compound, symmetry, system, method, remark, calculated E_gap [eV], measured
RbBrF2, P63/mmc, +2.25% shear strain between [0001] and [1-100], DFT-HSE06, -, 4.63, -
Ba2RhPd, R3m, +2.25% uniaxial strain along [1-100], SCAN+rVV10, -, 0.00, -
Cd2HgZnTe4, P3m1, +2.25% shear strain between [0001] and [11-20], HISS, -, 1.33, -
Sn3MnO, Pm-3m, -, PBEsol+DMFT, -, 0.00, -
ordered Mg0.5Zn0.5S0.75Se0.25, "P3m1, trigonal", +1% uniaxial strain parallel to [11-20], DFT-HSE06, -, 2.91, -
ordered PbMnS1.5Te0.5, "Pm, monoclinic", -, DFT-r2SCAN, -, 1.41, -
wurtzite-derived Mg2SbN3, -, -2.4% uniaxial strain parallel to [001], DFT-HSE06, -, 2.68, -
Ca4TeSI2, "P2/m, monoclinic", keeping the Ba4TeSI2 lattice, DFT-HSE06, -, 0.00, -
PbBiO2F, "P21/m, monoclinic", +0.75% uniaxial strain parallel to [001], DD-r²SCANH, -, 4.02, -
Hg2Ag3, "C2/m, monoclinic", keeping the Au2Ag3 lattice, DFT-HSE06, -, 0.00, -
B20 RuGe, -, -1% uniaxial strain parallel to [110], WC, doubtful: the gap is so narrow that the bands may be crossed or inverted, 0.07, "unstrained RuGe (B20 cubic, P213): band gap 0.15 eV (ceramic, electrical resistivity)"
Mg2AuGaS4, "I-42m, tetragonal", -, PBE0, -, 3.21, -
Hf2Mo, P4/mmm, on the lattice of Ta2Mo, SCAN, -, 0.00, -
ZrGe, "F-43m, cubic", -, DFT-PBEsol, doubtful: the gap is so narrow that the bands may be crossed or inverted, 0.07, "ZrGe (Pnma): band gap 0 eV (metallic, no gap)"
PtSe2, "R-3m, rhombohedral", at 1 gigapascals, HSE06+D3(BJ), doubtful: the gap is so narrow that the bands may be crossed or inverted, 0.13, "PtSe2 (1T, P-3m1): band gap 0.62 eV (film, bilayer, scanning tunneling spectroscopy)"
HfCo2Ag, "P4/mmm, tetragonal", -, DFT-r2SCAN, -, 0.00, -
Y2TaVO8, I-4m2, -, DFT-PBEsol, -, 3.39, -
BeZn2Te3, "P3m1, trigonal", at 1 gigapascals, DFT-HSE06, -, 2.73, -
MgAg2TiS4, "I-4, tetragonal", -, RS-DDH+SOC, -, 2.45, -
BaPb3Se4, "Cmmm, orthorhombic", keeping the BaPb3S4 lattice, HLE17, -, 1.35, -
Mo2Cr3Fe, R-3m, at 12 GPa, DFT-HSE06, -, 0.00, -
YSc3GaN5, R3m, -, DFT-HSE06, -, 1.34, -
Hf2ZrCN2, "P3m1, trigonal", +3% uniaxial strain parallel to [11-20], DFT-HSE06, -, 0.00, -
CoPdSi, "F-43m, cubic", -, DFT-HSE06, -, 0.00, -